DFT results

Task: estimate the optB88-vdW result for MgS2O6 [R3, No. 146].
Answer: V/N 13 Å3/atom

Task: estimate the r2SCAN+D3(BJ) result for Hf2TiS5Se [Cm, No. 8] (ε = +4.5% along [100], all other strain components zero).
Answer: strain energy per atom 4.368 meV/atom and σ_uniaxial (tensile > 0) 1.275 GPa

Task: estimate the HSE06+D3(BJ) result for TaS2 [R-3m, No. 166] (ε = -2.4% along [1-100], all other strain components zero) (remark: without LO-TO splitting).
Answer: highest optical phonon frequency at Γ 408 cm-1
As measured, unstrained TaS2 (2H, P63/mmc) has a highest zone-centre phonon of 404 cm⁻¹ (single crystal, 300 K, Raman spectroscopy).

Task: estimate the PET-MAD-S 1.6 (machine-learned potential) result for ZnCd2Ge3As6 [C2, No. 5].
Answer: formation energy from the elements -0.1 eV atom⁻¹

Q: What does BEEF-vdW give for beta-MoNi4?
A: The electronic density of states near the Fermi level (within about 0.2 eV) is 1.087 states/eV per atom.

Task: estimate the DFT (PBEsol) result for V5RuGe2 [P-4m2, No. 115].
Answer: V/N 13 Å3/atom

Q: What does hybrid DFT (HSE06) give for TlMgAlCl6 [P312, No. 149]?
A: The computed Eg is 5.6 eV.

Task: estimate the r2SCAN+SOC result for TiTa2C2 [Immm, No. 71].
Answer: formation energy from the elements -0.8 eV atom⁻¹